r²SCAN+rVV10 gives BN (space group P-6m2) (+1% biaxial strain in the (0001) plane) a strain along the (0001) plane normal of 0.065 %.
PET-OMat-S+D3(BJ) (machine-learned potential) gives Co4GeSi3 (space group R3) (+2% isotropic strain within the (10-10) plane) an E_strain of 10.47 meV atom⁻¹ and an avg. in-plane stress (+ = tension) of 7.500 GPa.
PET-OMat-S (machine-learned potential) gives Sn6SSe2Te3 (space group C2/m) (remark: without LO-TO splitting) a highest-frequency Γ mode without LO–TO splitting of 134 1/cm.
RPBE gives BaSrTi2O6 (space group P4/mmm) (under uniaxial strain of -2.4% in the [100] direction) (remark: doubtful) a directional harmonic mean hole mass ⟨1/mh*⟩⁻¹ of 1.189 m_0.
PBEsol predicts that zinc-blende GaP (space group F-43m) has a Hill shear modulus of 50.29 GPa, an aggregate Young's modulus Y (VRH) of 126.5 GPa, a C11 of 133.7 GPa, a C12 of 63.56 GPa and a C44 of 64.01 GPa. Measurements on it find a shear modulus of 56.5 GPa, a Young's modulus of 142 GPa, a C11 of 141.2 GPa (single crystal, 300 K), a C12 of 62.03 GPa and a C44 of 71.2 GPa.
CHGNet 0.3.0+D3(BJ) (machine-learned potential) gives Bi2TeI (space group R-3m) a mean atomic volume of 35.8 A^3/atom.
PBEsol gives MoPt2Si3 (space group Pmc21) a mean atomic volume of 14.5 A^3/atom. Measurements on MoPt2Si3 (Pmc21) find a volume of 14.57 Å³/atom (293 K, diffraction).
PBEsol0 predicts that Sc4AlN5 (space group C2/m) has a computed energy gap of 1.88 eV.